compound & space group & system & theory & remark & volume [Å³ per atom] & experiment \\
\hline
orthorhombic SiO$_{2}$ & C222$_{1}$ & +3% uniaxial strain along [001] & PET-OMAD-S (machine-learned potential) & - & 15.8 & unstrained SiO2 (C2221): volume 15.08 Å³/atom (diffraction) \\
monoclinic ordered Ta$_{0.4}$Nb$_{0.6}$N & Cm & - & PET-MAD-S 1.6 (machine-learned potential) & - & 10.8 & - \\
rhombohedral ordered AlP$_{0.5}$Sb$_{0.5}$ & R3m & +0.5% biaxial strain in the (0001) plane & DFT-LDA & - & 24.2 & - \\
tetragonal YSbO$_{4}$ & I4$_{1}$/amd & - & DFT-LDA & - & 14.2 & - \\
orthorhombic LiFePO$_{4}$ & Pnma & +0.8% biaxial strain in the (100) plane & GGA-PBE & not the ground state & 10.7 & unstrained LiFePO4 (Pnma): volume 10.40 Å³/atom (293 K, diffraction) \\
InGa4AlSb6 & P3m1 & - & GGA-PBEsol & - & 29.7 & - \\
orthorhombic BaPbZr$_{2}$O$_{6}$ & Amm2 & at 6 GPa & PET-OMAD-S (machine-learned potential) & - & 14.0 & - \\
trigonal In$_{2}$GaP$_{2}$As & P3m1 & - & DFT-LDA & - & 24.0 & - \\
In3Au5O4 & Cm & - & rev-vdW-DF2 & - & 19.4 & - \\
chalcopyrite CuAlSe$_{2}$ & I-42d & - & PW91 & - & 22.7 & volume 21.54 Å³/atom (diffraction) \\
tetragonal BaCuSnO$_{4}$ & I4mm & - & GGA-PBEsol & - & 13.5 & - \\
rhombohedral Hf$_{3}$Sn$_{3}$N$_{8}$ & R-3m & -1% biaxial strain in the (11-20) plane & GGA-PBE & - & 13.4 & - \\